Computed values

Measurements on Ga2O3 (β) find a band gap of 4.6 eV (bulk sample, REELS). DD-RSH-CAM gives gallium sesquioxide (Ga₂O₃) [Ia-3] a calculated band gap of 5.81 eV.
PBEsol gives WNiB [Cmcm] a phonon-limited resistivity at 300 K of 15.3 μΩ cm.
PET-OMAD-S (machine-learned potential) predicts that In₃BP₂Sb₂ [Cm] has a volume of 25.1 Å³ per atom.
RPA@PBEsol predicts that HfRh₂Al [Fm-3m] (remark: doubtful: it includes the strain energy of another functional's geometry) has a formation energy of -1.02 eV per atom.
HISS gives Fr₃CsPt₂H₄ [Amm2] (remark: without LO-TO splitting) a highest zone-center phonon of 1985 cm⁻¹.
r2SCAN-L predicts that CdZrIrNi [F-43m] has a volume of 16.6 Å³ per atom.
HSE06 predicts that CaCN2 [C2/m] has a calculated band gap of 4.87 eV.
r2SCAN gives K3RbF8 [Immm] a volume of 16.9 Å³ per atom.
PBEsol gives TiMo₃ [Cmcm] (using the TiV₃ cell parameters) a phonon-limited resistivity at 300 K of 5.6 μΩ cm.
HSE06 gives Rb4MgP2 [R-3m] a formation energy of -0.34 eV per atom.
PBEsol predicts that ZnAlPTe [R3m] has a formation energy of -0.41 eV per atom.
HSE06 gives Cd2In2O5 [R3m] a volume of 14.6 Å³ per atom.
r2SCAN gives K2Li4BiSb [Pmm2] a calculated band gap of 1.03 eV.
HSE06 gives KNbS₂ [P6₃/mmc] a calculated band gap of 1.30 eV.
HSE06 predicts that MgNbRuNi [F-43m] has a density of states within about 0.2 eV of the Fermi level of 0.682 states/eV per atom and a mean Fermi velocity of 4.112 10⁵ m/s.
QSGW predicts that ScSnTe₃ [P-31m] has a calculated smallest direct gap of 1.516 eV.
PBEsol predicts that PbCd₂STe₂ [P3m1] has a lattice constant a of 4.753 Å, a lattice constant c of 9.970 Å, a density of 6.123 g/cm³ and a mean distance to the nearest neighbour of 2.730 Å.
r2SCAN predicts that Cs₂AuCl [Cmcm] has a calculated smallest direct gap of 0.958 eV.
Experimentally, SrF2 (Fm-3m) has a volume of 16.26 Å³/atom (diffraction). PBEsol predicts that cubic SrF2 [Fm-3m] (started as Pnma) (remark: doubtful: a label or description may not fit the structure that was computed) has a volume of 15.9 Å³ per atom.
SCAN+rVV10 predicts that Pb₂AlTaO₆ [Fm-3m] has a formation energy of -2.48 eV per atom.
r2SCAN+D3(BJ) gives HfPt₂S₂Se₄ [C2/m] a calculated smallest direct gap of 1.262 eV.
PBEsol predicts that Cu₂In₄SbPSe₄ [C222] has a bulk modulus of 59 GPa.
r2SCAN predicts that Ti4SbN2S [P-6m2] has a formation energy of -1.47 eV per atom.
PBEsol predicts that NbMoPd [P4/nmm] (+1% biaxial strain in the (001) plane) has a density of states within about 0.2 eV of the Fermi level of 0.705 states/eV per atom, an energy relative to the unstrained cell of 3.348 meV/atom and a mean in-plane stress, positive in tension of 3.357 GPa.
r2SCAN predicts that MnPd₂Pb [Fm-3m] (using the MnPd₂Sn cell parameters) has a calculated band gap of 0.00 eV.
PET-OMAD-S (machine-learned potential) predicts that Si₃Al₅ [Cmmm] has a volume of 15.2 Å³ per atom.
DD-r2SCANH predicts that Ga₅Sb₃Se₃ [Pmm2] has a calculated smallest direct gap of 0.912 eV.
PBEsol+SOC gives K2H2Te [C2/c] a calculated smallest direct gap of 3.107 eV.
r2SCAN gives Z-phase TaCrN [P4/nmm] (-0.75% biaxial strain in the (001) plane) a strain normal to the (001) plane of 0.413 %.
LDA gives CrB-type scandium monosilicide [Cmcm] (uniaxial strain ∥ [010]: -3%, transverse dimensions constant) a density of states within about 0.2 eV of the Fermi level of 0.503 states/eV per atom, a mean Fermi velocity of 4.372 10⁵ m/s, an energy relative to the unstrained cell of 14.05 meV/atom and a uniaxial stress, positive in tension of -9.080 GPa.
r2SCAN predicts that NaBC [P-6m2] has a formation energy of -0.14 eV per atom.
PET-OMat-S (machine-learned potential) gives Mn₂Al [I4/mcm] (remark: not the ground state) an elastic constant C11 of 68.23 GPa, an elastic constant C12 of 79.76 GPa, an elastic constant C13 of 3.98 GPa, an elastic constant C33 of 162.6 GPa and an elastic constant C44 of -42.42 GPa.